Ta3S2 (Aem2): calculated and measured properties

Volume: measured: 18.05 Å³/atom (diffraction) | calculated: r2SCAN+rVV10 18.12 Å³/atom; MACE-MPA-0 (machine-learned potential) 18.38 Å³/atom; CHGNet 0.3.0 (machine-learned potential) 18.45 Å³/atom; r2SCAN 18.33 Å³/atom; r2SCAN-L 18.47 Å³/atom; PBE 18.48 Å³/atom